Crystal; Symmetry; Case; Theory; Remark; Average volume per atom [Å^3/atom]; expt.
Cs3BrI2; C2/m; at 6 GPa; PBE+D3(BJ); -; 35.8; -
HgSTe4; Pmmn; at 6 GPa; r²SCAN; -; 26.3; -
ordered Cd0.5Zn0.5Se; Cm; -; PBEsol; -; 25.2; -
Ga3Al5N8; Cm; -1.5% biaxial strain in the (001) plane; MACE-MPA-0 (machine-learned potential); -; 10.8; -
wurtzite GaN; P63mc; -; r²SCAN; -; 11.4; volume 11.52 Å³/atom (diffraction)
Ge2SiN4; R3m; -; PET-OMat-S (machine-learned potential); -; 9.6; -
ordered PdGe0.5Si0.5; C222; -; PBEsol; -; 15.1; -
ZrSSe; P3m1; -; PET-MAD-S 1.6+D3(BJ) (machine-learned potential); -; 24.0; -
ordered Ge0.875Si0.125; P3m1; -; PBEsol; -; 23.3; -
barium zirconium ruthenium oxide Ba2ZrRuO6; P4/mmm; -; PBEsol; not the ground state; 13.7; -
CdCoSi2As2; R3m; -; SevenNet-l3i5 (machine-learned potential); -; 17.6; -
CuSbS2; Pnma; -; PET-MAD-S 1.6 (machine-learned potential); -; 20.9; volume 20.69 Å³/atom (diffraction)
GeTiO4; Cmmm; -; rigid-ion Morse (force field); -; 9.9; -
ordered GaSe0.5S0.5; P-6m2; at 3 GPa; LDA; -; 20.5; -
Cd3B2Ge3C2; P-6m2; -; PBE; -; 16.0; -
In; Cmme; at 1 GPa; PBE; -; 26.7; In (I4/mmm) at ambient pressure: volume 26.02 Å³/atom (diffraction)
ordered WGe0.2Si1.8; Imm2; -3.6% uniaxial strain along [010]; PET-OMAD-S (machine-learned potential); -; 13.3; -
indium scandium oxide In3ScO6; R-3; R-3 order with 12% unlike pairs; PBEsol; -; 12.4; -
cubic PbZrO3; Pm-3m; started as Pm-3m; revTPSS; -; 14.5; PbZrO3 (Pbam): volume 14.25 Å³/atom (300 K, diffraction)
zirconium tungsten nitride Zr2W3N5; R-3m; at 20 GPa; r²SCAN; -; 10.2; -
lanthanum lutetium aluminum oxide La2LuAlO6; C2/m; -0.8% uniaxial strain along [001]; MACE-MPA-0+D3(BJ) (machine-learned potential); -; 12.5; -
CuAsCl4; C2/m; -; PBE+D3(BJ); -; 22.9; -
strontium hafnium tin oxide Sr2HfSnO6; P4/m; +2% biaxial strain in the (001) plane; PBEsol; -; 13.8; -
europium rhodium silicide Eu3Rh2Si2; Pbcm; -; PBE+U; -; 23.1; -